Calculated properties

Ti2Pt2Cu2InAl [P-4m2], W substituting for Ti (14-fold site), 1 in 8 | MACE-MPA-0 (machine-learned potential) | ΔE$_{sub}$: 2.45 eV
Sc$_2$Co$_3$Si(10$\bar{1}$0) [No. 194], film 4.3 angstroms in thickness | HSE06 | computed energy gap: 0.00 eV
ordered Ga$_{0.5}$Al$_{0.5}$As$_{0.5}$Sb$_{0.5}$(11$\bar{2}$0) [No. 160], film 8.4 angstroms in thickness | HSE06 | EA: 3.86 eV
NbCrSi [P-62m], (10-10) surface, 17.1 Å film | PBEsol | total magnetic moment per atom: 0.14 μB/atom
Mn2Co4SiGe [P4/mmm] | MACE-MPA-0 (machine-learned potential) | mean atomic volume: 11.4 Å³/atom
Sn3Ge3Si4 [Imm2] | r2SCAN | excess enthalpy over a mechanical mixture of Imm2 Ge$_3$Si$_2$ and Imm2 Sn$_3$Si$_2$: 26.92 meV atom⁻¹
Ba$_2$Sr$_4$Te$_5$S [No. 2] | HSE12s | compression modulus: 35 GPa
Ca$_2$Au$_2$Cu(100) [No. 71], film 6.3 angstroms in thickness | PBEsol | computed energy gap: 0.00 eV
Heusler ScPd$_2$In [No. 225], Pt-on-Pd substitution ($\mathrm{Pt_{Pd}}$), 1 out of 16 | PET-OMat-S (machine-learned potential) | ΔE$_{sub}$: -0.28 eV
RbMgP [No. 129] | HSE06 | lattice parameter a: 4.489 angstrom | c lattice constant: 7.982 angstrom | crystal density: 2.906 g/cm3 | average nearest-neighbor distance: 2.922 angstrom | average distance between Rb and its 18 nearest neighbours: 3.893 angstrom
Ta2NbWS8 [P3m1], neutral Nb vacancy, 48-atom cell, from the pure elements | HSE06 (remark: doubtful: it includes the strain energy of another functional's geometry) | formation energy E$_f$: 6.46 eV
beta-MgMoO4 [C2/m], Si substituting for O (site 2 of 5), 1 in 32 | HSEsol | computed widest DOS gap near the Fermi level E$_F$: 1.837 eV | computed gap between the highest occupied and lowest unoccupied levels: 1.409 eV | net spin magnetic moment per cell: 2 μ_B [measured: undoped MgMoO4 (C2/m): band gap 4.97 eV (single crystal, optical absorption edge)]
V$_4$Cr$_5$(110) [No. 139], film 6.1 angstroms in thickness | PET-OMat-S (machine-learned potential) | surface energy σ: 2.85 J/m^2
CdHg$_5$Te$_6$ [No. 1], Au-on-Hg substitution ($\mathrm{Au_{Hg}}$) (site 3 of 5), 1 out of 10 | HSE06 | computed gap between the highest occupied and lowest unoccupied levels: 0.000 eV
beta-Mn-type Mo$_3$Al$_2$C, Cd-on-Al substitution ($\mathrm{Cd_{Al}}$), 1 out of 8 | LDA (remark: doubtful: it includes the strain energy of another functional's geometry) | ΔE$_{sub}$: 0.91 eV
LaIrSiN [No. 129], C-on-N substitution ($\mathrm{C_{N}}$), 1 out of 8 | MACE-MPA-0 (machine-learned potential) | ΔE$_{sub}$: 2.39 eV